Calculated properties

Q: What does HSE06+D3 give for Hg₃AsTe₄I (P6₃mc, #186)?
A: The energy of formation is -0.18 eV per atom.

Q: What does r2SCAN+rVV10 give for RbMn3CrO8 (Cm)?
A: The volume is 10.6 Å³ per atom.

Q: What does r²SCAN give for NbAlB (niobium aluminum boride) (Cmcm, #63)?
A: The density is 5.73 g/cm³, the energy above competing phases is 84 meV/atom, the cohesive energy is 5.99 eV/atom and the states at Fermi level is 0.38 per eV per atom.

Q: What does r²SCAN give for ZrFe₄P₂H (P4̄n2, #118)?
A: The calculated band gap is 0.00 eV.

Task: estimate the r2SCAN+rVV10 result for CuMn₄AsTe₃ (P222₁, #17).
Answer: density 5.60 g/cm³, energy above competing phases 73 meV/atom and cohesive energy 3.58 eV/atom

In experiments on TlGaSe2 (I4/mcm), the density is 6.72 g/cm³ (TlSe type, high-pressure form II, directly measured density).
Task: estimate the HSEsol result for TlGaSe2 (I4/mcm).
Answer: calculated least direct gap 0.79 eV and density 7.06 g/cm³

Task: estimate the r²SCAN result for PaTaO₅ (protactinium tantalum oxide) (Pmma, #51).
Answer: volume 14.2 Å³ per atom

Task: estimate the r²SCAN result for NiTa₃S₆ (nickel tantalum sulfide) (Cm, #8) (remark: the magnetic order is undecided).
Answer: net moment 0.17 μB per atom

In the lab, PbSiO3 (P2/c) shows a volume of 14.93 Å³/atom (diffraction).
Task: estimate the r²SCAN result for PbSiO₃ (P2₁/c, #14).
Answer: volume 15.5 Å³ per atom

Task: estimate the r²SCAN result for intermetallic TaIr₇ (P4/mmm, #123).
Answer: density 21.81 g/cm³, energy above competing phases 22 meV/atom, cohesive energy 7.58 eV/atom and states at Fermi level 0.68 per eV per atom

Task: estimate the r2SCAN+U+rVV10 result for Ba2MnNbO6 (I4/mmm).
Answer: net moment 0.00 μB per atom

Task: estimate the r²SCAN result for FeRh₃C (iron rhodium carbide) (Pm3̄m, #221).
Answer: density 9.77 g/cm³, cohesive energy 5.61 eV/atom and states at Fermi level 0.859 per eV per atom